Simulation summary

compound & space group & case & measured & theory & remark & result \\
\hline
cubic MoC & Fm-3m, No. 225 & at 3 GPa & - & PBEsol & - & mean atomic volume 10.1 Å³/atom \\
monoclinic InSe & C2/m & - & InSe (gamma-rhombohedral, R3m): hole mass 0.17 m_e (along c, quoted measured value from earlier work) & TASK & - & directionally averaged hole effective mass (harmonic mean) 0.350 m₀ \\
HgPSe2 & R-3m & at 0.5 GPa & - & PW91 & - & density of states within about 0.2 eV of the Fermi energy 0.494 states/eV per atom; average band velocity magnitude at EF 6.766 10⁵ m/s \\
InGaN2 & Cm, No. 8 & -0.5% uniaxial strain along [001] & - & PBEsol & - & a-axis length 12.39 angstrom; b-axis length 3.348 angstrom; c lattice constant 7.971 angstrom; mass density 6.631 g/cm^3; mean distance to the closest neighbouring atom 2.008 angstrom; minimum first-shell distance around Ga 1.910 angstrom \\
Sb2S3 & R-3m, No. 166 & - & Sb2S3 (orthorhombic): band gap 1.7 eV (0 K, approximate) & PBE+D3 & - & calculated electronic band gap 0.39 eV \\
Cd5S2Se2Te & Imm2, No. 44 & - & - & PBE & doubtful: it includes the strain energy of another functional's geometry & ΔHf -0.58 eV atom⁻¹ \\
Ba2InNbO6 & P4/mmm, No. 123 & - & - & SevenNet-l3i5 (machine-learned potential) & - & lowest optical phonon frequency at Γ (imaginary shown as negative) -220.8 cm⁻¹ \\
Mn2STe & P3m1 & - & - & MACE-MPA-0 (machine-learned potential) & - & polycrystalline shear modulus in the Voigt-Reuss-Hill approximation 21.68 GPa; Young's modulus (Voigt–Reuss–Hill average) 53.44 GPa; Poisson's ratio (Hill) 0.232; polycrystalline longitudinal elastic wave velocity vl 3.343 km/s; vt (polycrystal) 1.974 km/s; Debye temperature from elastic wave velocities 239.4 K \\
KPdNiF5 & Imma & - & - & PBE+U & - & net magnetization 0.00 Bohr magnetons per atom \\
Ge5Si2C & P3m1 & - & - & PBE+SOC & - & density of states within about 0.2 eV of the Fermi energy 0.079 states/eV per atom \\
In3GaSe4 & P3m1, No. 156 & - & - & MACE-MPA-0+D3(BJ) (machine-learned potential) & - & mean atomic volume 28.9 Å³/atom \\
Sn3Ge7 & R3m, No. 160 & +2.25% biaxial strain in the (0001) plane, other dimensions held & - & r2SCAN+rVV10 & - & density of states within about 0.2 eV of the Fermi energy 0.101 states/eV per atom \\
TiNbCl6 & Fm-3m & on the lattice of ZrNbCl6 & - & PBEsol & - & density of states within about 0.2 eV of the Fermi energy 0.707 states/eV per atom \\
ZrNb2N3 & Immm, No. 71 & -2.4% biaxial strain in the (100) plane & - & PBE & - & a-axis length 3.211 angstrom; b-axis length 4.363 angstrom; c lattice constant 9.372 angstrom; mass density 8.072 g/cm^3; mean distance to the closest neighbouring atom 2.183 angstrom; minimum first-shell distance around N 2.181 angstrom \\
TaNbSb2O10 & Pm, No. 6 & - & - & PBE & - & calculated Eg (direct) 1.717 eV \\
TiAl & R-3m, No. 166 & - & - & PBEsol & - & mean atomic volume 16.3 Å³/atom \\